First-principles data

| crystal | space group | case | theory | remark | result | experimental value |
|---|---|---|---|---|---|---|
| PtAuGa2 | - | slab model of the (110) surface, about 9 Å thick (on the ordered crystal's own axes), with Al for the outermost Ga | PBEsol | - | work function 4.20 eV | - |
| cubic Cr3Al | Pm-3n | substitutional Pb on the Al site (Pb_Al), 1 in 8 | PBEsol | - | density of states within about 0.4 eV of the Fermi level 0.696 states/eV per atom | - |
| Au2Ag3 | C2/m | (001) surface, 4.5 Å film | vdW-DF-cx | - | density of states within about 0.2 eV of the Fermi level 0.229 states/eV per atom | - |
| monoclinic Cd3Hg5Se8 | Pm | substitutional Bi on the Cd site (Bi_Cd) (site 1 of 3), 1 in 6 | HSE06 | - | computed widest gap near the Fermi level 0.330 eV; computed gap between filled and empty levels 0.000 eV | - |
| tetragonal BaCaPb2Sn4O12 | P4/mmm | - | PBEsol | - | computed band gap 1.33 eV | - |
| tetragonal Mn3CoFe6Ni6 | I4mm | - | MACE-MPA-0 (machine-learned potential) | - | shear modulus (Hill average) 73.09 GPa; Young's modulus (Hill average) 188.8 GPa; highest zone-centre vibration of the computed cell 263.3 cm⁻¹; energy of mixing from Mn2Fe3Ni3 and Co2Fe3Ni3 in the P4mm structure 4.485 meV/atom; Poisson's ratio (Hill average) 0.291; longitudinal speed of sound in a polycrystal 5.523 km/s | - |
| MoSi2-type Cr2Al | - | substitutional Hf on the Al site (Hf_Al), 1 in 9 | PBEsol+SOC | - | density of states within about 0.4 eV of the Fermi level 0.782 states/eV per atom | - |
| Rh4NiPt3Ge4 | P-43m | - | r2SCAN | - | formation energy -0.45 eV/atom | - |
| orthorhombic MgCu2O3 | Pmmn | - | PBEsol | - | lattice constant a 4.028 Å; lattice constant b 9.346 Å; lattice constant c 3.183 Å; density 5.526 g/cm³; mean distance to the nearest neighbour 1.936 Å; shortest distance between two atoms 1.902 Å | a = 4, b = 9.35, c = 3.19 Å (diffraction, on the paper's own axes) |
| W3MoSi8 | P4/mmm | neutral Mo-on-W antisite (site 2 of 2), 48-atom cell | r2SCAN | - | density of states within about 0.4 eV of the Fermi level 0.101 states/eV per atom | - |
| tetragonal Ti2Al5 | I4/mmm | - | TPSS | - | density of states within about 0.4 eV of the Fermi level 0.688 states/eV per atom | - |
| W2Mo3Se10 | Cm | sheet, 1 layer | rVV10 | - | hole mass (harmonic mean over directions) 0.578 m_e | - |
| MgZn4S4Se | Imm2 | Ga substituting for Mg, 1 in 5 | vdW-DF2 | doubtful: the moment doesn't fit the electron count, so bands are partly filled on this k-mesh | net spin moment of the cell 0.882 μB; largest spin moment on one atom 0.225 μB | - |
| rhombohedral Ag3Cu2Al3 | R3m | - | HSE06 | doubtful: it includes the strain energy of another functional's geometry | formation energy 0.02 eV/atom | - |
| trigonal HfTiBr6 | P-31m | neutral Hf self-interstitial (Hf_i), 24-atom cell | rVV10 | - | density of states within about 0.4 eV of the Fermi level 0.535 states/eV per atom; spin polarisation near the Fermi level 48.73 %; net spin moment of the cell 4.982 μB; largest spin moment on one atom 0.957 μB | - |
| trigonal LuH3 | - | substitutional Hf on the Lu site (Hf_Lu), 1 in 6 | AM05 | doubtful: it includes the strain energy of another functional's geometry | substitution energy 0.77 eV | - |
| monoclinic Na3CrSiCO7 | P2_1/m | - | BEEF-vdW | - | electron effective mass 3.47 m_e | - |
| monoclinic Si | C2/m | - | r2SCAN | - | lattice constant a 13.84 Å; lattice constant b 3.851 Å; lattice constant c 6.335 Å; β of the conventional cell 96.78 ° | - |
| monoclinic HfTiS4 | C2/m | two-dimensional structure, 1 layer | SCAN+rVV10 | - | ionization potential 6.38 eV | - |
| monoclinic YWO4 | C2/c | - | r2SCAN | - | shortest distance between two atoms 1.845 Å | - |
| trigonal CsGaBiH | P3m1 | neutral Cs vacancy (V_Cs), 36-atom cell, from the pure elements | PET-OMat-S (machine-learned potential) | - | formation energy 1.51 eV | - |
| (001)-oriented monoclinic Fe2Pd6Ag surface | C2/m | 7.6 Å film | LDA | - | density of states within about 0.2 eV of the Fermi level 0.792 states/eV per atom; spin polarisation near the Fermi level -62.99 %; largest spin moment on one atom 3.400 μB | - |
| (010)-oriented monoclinic TiVO4 surface | P2_1/m | 7.3 Å film | PBEsol | - | magnetic moment 0.17 μB/atom | - |
| monoclinic Ge6TeSe5 | Cm | - | LAK | doubtful | electron effective mass 0.25 m_e | - |
| C15 TiCr2 | - | substitutional Y on the Cr site (Y_Cr), 1 in 16 | r2SCAN | - | density of states within about 0.4 eV of the Fermi level 0.769 states/eV per atom | - |
| (010)-oriented monoclinic BaN6 surface | P2_1/m | 10.8 Å film | HISS | - | ionization potential 6.44 eV | - |
| rhombohedral Ba2LaRuO6 | R-3 | substitutional Pt on the Ru site (Pt_Ru), 1 in 4 | PBEsol | not the ground state | substitution energy 1.41 eV | - |
| Zn2InAl2 | - | slab model of the (100) surface, about 10 Å thick (on the ordered crystal's own axes) | HISS | - | work function 4.54 eV | - |
| ilmenite-type ZnSnO3 | - | substitutional Co on the Sn site (Co_Sn), 1 in 8 | DD-RSH-CAM | doubtful | computed widest gap near the Fermi level 4.594 eV | undoped ZnSnO3 (R-3): band gap = 3.7 eV (powder, optical absorption) |
| orthorhombic Pd5Al3 | Pbam | - | LDA | - | density of states within about 0.4 eV of the Fermi level 0.334 states/eV per atom | - |
| rhombohedral BaSrSeTe | R3m | - | r2SCAN-L | - | electron effective mass 0.42 m_e | - |
| triclinic ReSeTe | P-1 | - | HSEsol | - | computed smallest direct gap 1.448 eV | - |